DFT results

Zn3Cs2GeAs4 (C222, #21) by PET-OMat-S (machine-learned potential) -> atomic volume 27 Å3/atom
CdO (F-43m) by PET-OMat-S+D3(BJ) (machine-learned potential) -> atomic volume 17 Å3/atom; vs measured: CdO (Fm-3m): volume 12.95 Å³/atom (diffraction)
perovskite KNiF3 (Pm-3m), +1.6% biaxial strain in the (001) plane by CHGNet 0.3.0+D3(BJ) (machine-learned potential) -> atomic volume 13 Å3/atom
Nb4As2O (P-6m2) by WC -> atomic volume 17 Å3/atom
InSc4Y2N7 (Cm, #8), uniaxial strain ε = -1.5% along [100] by PET-OMAD-S (machine-learned potential) -> atomic volume 12 Å3/atom
Ga6InAs7 (R3m, #160), P = 2 GPa by MACE-MPA-0 (machine-learned potential) -> atomic volume 24 Å3/atom
HfZrSr2O6 (Pmm2, #25) by DFT-PBE -> atomic volume 14 Å3/atom
Ta (I4/mmm, #139) by PET-OMat-S (machine-learned potential) -> atomic volume 19 Å3/atom; vs measured: Ta (P-421m): volume 18.44 Å³/atom (295 K, diffraction)
pilsenite (Bi4Te3) (R-3m) by DFT (LDA) -> atomic volume 33 Å3/atom; vs measured: volume 34.22 Å³/atom (diffraction)
LaBiAl2O6 (P4/nbm) by r²SCAN+D3(BJ) -> atomic volume 11 Å3/atom
TiMoS3Se (P3m1), -1% uniaxial strain along [11-20] by PBE+D3(BJ) -> atomic volume 18 Å3/atom
NaAsNF (R3m, #160) by PET-MAD-S 1.6 (machine-learned potential) -> atomic volume 13 Å3/atom
TiN, uniaxial strain ε = -0.75% along [111] by DFT-PBEsol -> atomic volume 9 Å3/atom; vs measured: unstrained TiN (Fm-3m): volume 9.49 Å³/atom (diffraction)
Zn2Mg2S3Se (P3m1, #156) by PET-OMat-S (machine-learned potential) -> atomic volume 23 Å3/atom
anhydrite (CaSO4) (Cmcm), -1.6% uniaxial strain along [100] by DFT (LDA) -> atomic volume 12 Å3/atom; vs measured: unstrained CaSO4 (Cmcm): volume 12.73 Å³/atom (diffraction)
NbP (I41md, #109) by DFT-PBEsol -> atomic volume 16 Å3/atom